formula & space group & case & functional & cell volume per atom [Å³ per atom] & experiment \\
\hline
tetragonal Sc$_{2}$RuIn & #123 & at 1.5 GPa & PET-OMAD-S (machine-learned potential) & 18.4 & Sc2RuIn (P4/mmm) at ambient pressure: volume = 19.23 Å³/atom (293 K, diffraction) \\
orthorhombic Al$_{5}$P$_{2}$As$_{3}$ & #44 & - & PET-OMat-S+D3(BJ) (machine-learned potential) & 21.7 & - \\
hexagonal TaRuGe & #187 & - & HSE12s & 15.0 & - \\
Cd2Hg2Se2STe & Pm & - & LDA & 28.4 & - \\